{"formula": "tetragonal AcRhIn5", "sg": "P4/mmm, no. 123", "xc": "r2SCAN", "magnetic moment [μB/atom]": 0.00}
{"formula": "orthorhombic K2PdH2", "sg": "Fdd2, no. 43", "case": "gap: G0W0", "xc": "the Bethe-Salpeter equation (on r²SCAN's bands, from G0W0's gap)", "theoretical energy of the lowest optically active exciton (with E_g from G0W0) [eV]": 2.32}
{"formula": "orthorhombic PaO(IO4)", "sg": "Pna21, no. 33", "xc": "r2SCAN", "magnetic moment [μB/atom]": 0.00}
{"formula": "Mg3Sb", "sg": "P-3m1", "case": "no spin", "xc": "r2SCAN", "formation enthalpy [eV per atom]": -0.14}
{"formula": "LiMgAg2", "sg": "Fm-3m", "xc": "r2SCAN", "minimum over directions of the r2SCAN phonon-limited resistivity ρ at 300 K [μΩ-cm]": 6.00, "maximum-to-minimum directional resistivity ratio from the r²SCAN functional": 1, "phonon-limited electrical resistivity at 77 K from the Ziman formula [μΩ-cm]": 1.17, "phonon-limited temperature coefficient of resistivity α (r2SCAN, 300 K) [% per K]": 0.357, "electron transport lifetime τ_tr at 300 K (Drude model, r2SCAN) [fs]": 11.9, "r2SCAN plasma frequency [eV]": 8.30}
{"formula": "BaCN2", "sg": "P63/mmc", "case": "window: 120 400", "xc": "PBEsol", "dominant Raman peak position (120–400 cm⁻¹ window) [cm⁻¹]": 178, "Raman scattering efficiency of the strongest peak in the 120–400 cm⁻¹ range [10⁻⁹ per cm and steradian]": 1485.3, "total Raman scattering efficiency in the 120–400 cm⁻¹ range (excluding LO modes) [10⁻⁹ per cm and steradian]": 1516.9, "integrated intensity of the strongest Raman peak between 120 and 400 cm⁻¹ relative to the whole spectrum [%]": 91, "maximum zone-center phonon frequency without the nonanalytic correction [cm⁻¹]": 2145, "measured": "BaCN2 (tetragonal, I4/mcm): highest zone-centre phonon = 1960 cm⁻¹ (powder, FT-IR)"}
{"formula": "Cd3(BO3)2", "sg": "C2/m", "xc": "r2SCAN", "formation enthalpy [eV per atom]": -1.72}
{"formula": "Bi2Sb2Se3", "sg": "R-3m", "case": "temperature: 300, doping: 20", "xc": "a relaxation time of 10 fs in r²SCAN with spin-orbit coupling", "maximum n-type power factor at 300 K (τ = 10 fs) [μW/(cm K²)]": 22.5, "power factor S²σ at optimal hole doping at 300 K for a relaxation time of 10 fs [μW/(cm K²)]": 11.4}